DFT-LDA predicts that h-BN (space group P63/mmc) has a shear modulus (Hill average) of 102.3 GPa, a Young's modulus (Hill average) of 252.0 GPa, an elastic constant C11 of 950.2 GPa, an elastic constant C12 of 238.9 GPa and an elastic constant C13 of 0.42 GPa. Experimentally, it has a Young's modulus of 84.83 GPa (α, ceramic, 298 K, hot-pressed, parallel to pressing direction), a C11 of 811 GPa (hexagonal layered, inelastic x-ray scattering) and a C12 of 150 GPa (hexagonal). Experimentally, BN (cubic, F-43m) has a shear modulus of 405 GPa (polycrystal, 298 K, binderless sintered, grain size 2-12 um).
PET-OMat-S (machine-learned potential) gives MoN2Ta (space group No. 187) a shear modulus (Hill average) of 183.1 GPa, a Young's modulus (Hill average) of 468.3 GPa, an elastic constant C11 of 597.7 GPa, an elastic constant C12 of 212.5 GPa, an elastic constant C13 of 221.8 GPa and an elastic constant C33 of 675.5 GPa.
PET-OMat-S (machine-learned potential) predicts that AuGe2Ru (space group No. 31) has a shear modulus (Hill average) of 48.68 GPa, a Young's modulus (Hill average) of 129.4 GPa, a Poisson's ratio (Hill average) of 0.330, a longitudinal speed of sound in a polycrystal of 4.194 km/s, a transverse speed of sound in a polycrystal of 2.115 km/s and an elastic Debye temperature of 275.1 K.
SevenNet-l3i5 (machine-learned potential) gives Cu (space group Fm-3m) a shear modulus (Hill average) of 40.26 GPa, a Young's modulus (Hill average) of 111.2 GPa, an elastic constant C11 of 182.6 GPa, an elastic constant C12 of 141.8 GPa, an elastic constant C44 of 63.27 GPa and a Poisson's ratio (Hill average) of 0.381. As measured, Cu (Fm-3m) has a shear modulus of 46 GPa (298 K, annealed), a Young's modulus of 120 GPa (hard drawn), a C11 of 168.7 GPa (fcc, 300 K, resonant ultrasound spectroscopy), a C12 of 121.4 GPa (fcc), a C44 of 75 GPa (from elastic measurements) and a Poisson's ratio of 0.343 (annealed).
MACE-MPA-0+D3(BJ) (machine-learned potential) predicts that ordered Na0.5Li0.5Ta0.5Nb0.5O3 (space group No. 146) has a shear modulus (Hill average) of 66.46 GPa, a Young's modulus (Hill average) of 167.3 GPa, an elastic constant C11 of 209.9 GPa, an elastic constant C12 of 62.58 GPa, an elastic constant C13 of 71.86 GPa and an elastic constant C33 of 207.9 GPa.
PET-MAD-S 1.6 (machine-learned potential) gives AsB4P2Sb (space group No. 8) a shear modulus (Hill average) of 120.8 GPa, a Young's modulus (Hill average) of 281.7 GPa, a Poisson's ratio (Hill average) of 0.166, a Vickers hardness (empirical estimate) of 18.24 GPa, a longitudinal speed of sound in a polycrystal of 8.109 km/s and a transverse speed of sound in a polycrystal of 5.130 km/s.
SevenNet-l3i5 (machine-learned potential) gives CrN2Ta (space group No. 164) a shear modulus (Hill average) of 133.6 GPa, a Young's modulus (Hill average) of 339.5 GPa, an elastic constant C11 of 427.9 GPa, an elastic constant C12 of 170.6 GPa, an elastic constant C13 of 141.3 GPa and an elastic constant C33 of 456.9 GPa.
PET-OMat-S (machine-learned potential) predicts that AlBMn6Sb (space group No. 174) has a shear modulus (Hill average) of 50.57 GPa, a Young's modulus (Hill average) of 130.7 GPa, an elastic constant C11 of 166.2 GPa, an elastic constant C12 of 86.34 GPa, an elastic constant C13 of 76.50 GPa and an elastic constant C33 of 137.4 GPa.
PET-OMat-S (machine-learned potential) gives AlCoNi (space group No. 8) a shear modulus (Hill average) of 61.16 GPa and a Young's modulus (Hill average) of 163.5 GPa.
SevenNet-0 (machine-learned potential) gives ZnMnS2 (space group R3m) (remark: not the ground state) a shear modulus (Hill average) of 20.59 GPa, a Young's modulus (Hill average) of 55.79 GPa, an elastic constant C11 of 94.26 GPa, an elastic constant C12 of 50.08 GPa, an elastic constant C13 of 45.42 GPa and an elastic constant C33 of 105.8 GPa.
rigid-ion Morse (force field) predicts that geikielite (MgO3Ti) (space group No. 148) has a shear modulus (Hill average) of 79.01 GPa, a Young's modulus (Hill average) of 204.4 GPa, an elastic constant C11 of 324.2 GPa, an elastic constant C12 of 127.9 GPa, an elastic constant C13 of 81.72 GPa and an elastic constant C33 of 268.0 GPa.
PET-OMat-S (machine-learned potential) gives CoCuAl (space group F-43m) a shear modulus (Hill average) of 3.76 GPa, a Young's modulus (Hill average) of 11.15 GPa, an elastic constant C11 of 121.4 GPa, an elastic constant C12 of 119.5 GPa, an elastic constant C44 of 8.55 GPa and a Poisson's ratio (Hill average) of 0.484.
DFT (PBE) predicts that zinc-blende InP (space group F-43m) has a shear modulus (Hill average) of 31.33 GPa, a Young's modulus (Hill average) of 79.94 GPa and an energy relative to the wurtzite structure of -5.71 meV/atom. Experiment gives it a shear modulus of 36.5 GPa (zincblende, isotropic polycrystal average) and a Young's modulus of 92 GPa (zincblende, single crystal, 300 K, any direction within (111) plane, derived from measured elastic constants, ultrasound velocity).
PET-OMAD-S (machine-learned potential) predicts that ordered LiCl0.75Br0.25 (space group No. 65) has a shear modulus (Hill average) of 21.45 GPa and a Young's modulus (Hill average) of 53.13 GPa.
WC predicts that Ag2BaSe2 (space group No. 139) has a shear modulus (Hill average) of 23.28 GPa, a Young's modulus (Hill average) of 61.61 GPa, an elastic constant C11 of 96.88 GPa, an elastic constant C12 of 34.04 GPa and an elastic constant C13 of 41.82 GPa.
PET-OMat-S (machine-learned potential) predicts that Ba2FeO6Ta (space group No. 123) (remark: not the ground state) has a shear modulus (Hill average) of 91.61 GPa, a Young's modulus (Hill average) of 226.3 GPa, an elastic constant C11 of 291.1 GPa, an elastic constant C12 of 91.13 GPa, an elastic constant C13 of 86.90 GPa and an elastic constant C33 of 194.1 GPa.
PET-MAD-S 1.6+D3(BJ) (machine-learned potential) predicts that Al5P2As3 (space group Imm2) has a shear modulus (Hill average) of 43.25 GPa, a Young's modulus (Hill average) of 108.6 GPa, a Poisson's ratio (Hill average) of 0.255, a Vickers hardness (empirical estimate) of 6.531 GPa, a longitudinal speed of sound in a polycrystal of 6.375 km/s and a transverse speed of sound in a polycrystal of 3.655 km/s.
SevenNet-l3i5 (machine-learned potential) predicts that antiperovskite Co4N (constrained to the Mn4N lattice) has a shear modulus (Hill average) of 45.00 GPa, a Young's modulus (Hill average) of 125.5 GPa, an elastic constant C11 of 261.1 GPa, an elastic constant C12 of 165.2 GPa and an elastic constant C44 of 43.15 GPa.
Stillinger-Weber (force field) gives wurtzite HgTe (space group No. 186) a shear modulus (Hill average) of 14.44 GPa, a Young's modulus (Hill average) of 38.89 GPa, an elastic constant C11 of 62.67 GPa, an elastic constant C12 of 33.64 GPa, an elastic constant C13 of 30.60 GPa and an elastic constant C33 of 65.70 GPa. Experiment gives HgTe (F-43m) a shear modulus of 14.6 GPa (290 K, Hill average from single-crystal stiffnesses) and a Young's modulus of 39.4 GPa (290 K, Hill average from single-crystal stiffnesses).
PET-OMat-S (machine-learned potential) gives Al4As2Ga3N5 (space group No. 160) a shear modulus (Hill average) of 41.80 GPa, a Young's modulus (Hill average) of 102.1 GPa, an elastic constant C11 of 189.9 GPa, an elastic constant C12 of 58.20 GPa, an elastic constant C13 of 4.68 GPa and an elastic constant C33 of 91.59 GPa.
SevenNet-0 (machine-learned potential) predicts that ordered Cd0.25Zn0.75Se (space group No. 215) (constrained to the CdZn3S4 lattice) has a shear modulus (Hill average) of 11.00 GPa, a Young's modulus (Hill average) of 31.86 GPa, an elastic constant C11 of 110.3 GPa, an elastic constant C12 of 98.41 GPa and an elastic constant C44 of 16.56 GPa.
MACE-MPA-0+D3(BJ) (machine-learned potential) gives cubic BaSnO3 (space group Pm-3m) (started as P4mm) a shear modulus (Hill average) of 87.54 GPa, a Young's modulus (Hill average) of 217.4 GPa, an elastic constant C11 of 264.3 GPa, an elastic constant C12 of 78.50 GPa, an elastic constant C44 of 84.14 GPa and an energy relative to the Pm-3m structure of 0.00 meV/atom. When BaSnO3 (Pm-3m) is measured, the shear modulus is 99.9 GPa (cubic, ceramic) and the Young's modulus is 244 GPa (cubic, ceramic).
PET-OMAD-S (machine-learned potential) predicts that TiMoN2 (space group P-6m2) has a shear modulus (Hill average) of 81.39 GPa, a Young's modulus (Hill average) of 220.5 GPa, an elastic constant C11 of 349.5 GPa, an elastic constant C12 of 249.5 GPa, an elastic constant C13 of 127.1 GPa and an elastic constant C33 of 578.7 GPa.
DFT (PBEsol) predicts that rock-salt GaN (space group Fm-3m) has a shear modulus (Hill average) of 153.5 GPa, a Young's modulus (Hill average) of 377.2 GPa, an elastic constant C11 of 354.9 GPa, an elastic constant C12 of 170.0 GPa and an elastic constant C44 of 215.6 GPa. In experiments on GaN (P63mc), the shear modulus is 120 GPa (isotropic average). In experiments on GaN (wurtzite, P63mc), the Young's modulus is 287 GPa.
PET-OMAD-S (machine-learned potential) predicts that InB4Sb5 (space group R3m) has a shear modulus (Hill average) of 22.13 GPa, a Young's modulus (Hill average) of 59.91 GPa, an elastic constant C11 of 137.5 GPa, an elastic constant C12 of 39.46 GPa, an elastic constant C13 of 45.55 GPa and an elastic constant C33 of 88.17 GPa.
PET-OMAD-S (machine-learned potential) gives Cl3KPb (space group No. 221) a shear modulus (Hill average) of 8.69 GPa, a Young's modulus (Hill average) of 23.35 GPa, an elastic constant C11 of 60.28 GPa, an elastic constant C12 of 7.15 GPa, an elastic constant C44 of 3.15 GPa and a Poisson's ratio (Hill average) of 0.343.
PET-MAD-S 1.6 (machine-learned potential) predicts that BeCTeTi (space group No. 24) (remark: doubtful: it relaxed to a cell whose proportions differ from the given one's by over 8%) has a shear modulus (Hill average) of 10.34 GPa, a Young's modulus (Hill average) of 29.67 GPa, a Poisson's ratio (Hill average) of 0.435, a longitudinal speed of sound in a polycrystal of 4.389 km/s, a transverse speed of sound in a polycrystal of 1.492 km/s and an elastic Debye temperature of 194.4 K.
r2SCAN meta-GGA predicts that Hf2KLaS6 (space group No. 123) (remark: doubtful: the cell is unstable against strain in DFT) has a shear modulus (Hill average) of 38.61 GPa, a Young's modulus (Hill average) of 100.2 GPa, an elastic constant C11 of 159.6 GPa, an elastic constant C12 of 34.00 GPa, an elastic constant C13 of 44.45 GPa and an elastic constant C33 of 178.4 GPa.
PET-OMAD-S (machine-learned potential) predicts that Sn3N4 (space group I-43d) has a shear modulus (Hill average) of 42.04 GPa, a Young's modulus (Hill average) of 109.9 GPa, an elastic constant C11 of 117.8 GPa, an elastic constant C12 of 84.01 GPa, an elastic constant C44 of 76.10 GPa and a Poisson's ratio (Hill average) of 0.308. Experimentally, Sn3N4 (γ, spinel, Fd-3m) has a shear modulus of 64 GPa (nanoindentation).
MACE-MPA-0 (machine-learned potential) gives NO3Ti3 (space group No. 166) a shear modulus (Hill average) of 48.99 GPa, a Young's modulus (Hill average) of 134.9 GPa, an elastic constant C11 of 255.7 GPa, an elastic constant C12 of 166.5 GPa, an elastic constant C13 of 137.8 GPa and an elastic constant C33 of 254.6 GPa.
EAM (force field) gives Fe (space group No. 225) a shear modulus (Hill average) of 12.36 GPa, a Young's modulus (Hill average) of 34.34 GPa, an elastic constant C11 of 68.82 GPa, an elastic constant C12 of 43.06 GPa, an elastic constant C44 of 12.02 GPa and a Poisson's ratio (Hill average) of 0.389. As measured, Fe (Im-3m) has a shear modulus of 81.6 GPa (293 K, soft) and a Poisson's ratio of 0.28 (welded). As measured, Fe (ferrite, Im-3m) has a Young's modulus of 206 GPa.
PET-OMat-S (machine-learned potential) gives MoPt4RuSi6 (space group No. 6) a shear modulus (Hill average) of 73.94 GPa and a Young's modulus (Hill average) of 195.7 GPa.